Computed values

Q: What does GFN1-xTB (tight binding) give for h-BN (P6_3/mmc, No. 194) (+1.5% biaxial strain in the (0001) plane)?
A: The average volume per atom is 9.4 A^3/atom.
In experiments on unstrained BN (P63/mmc), the volume is 9.04 Å³/atom (diffraction).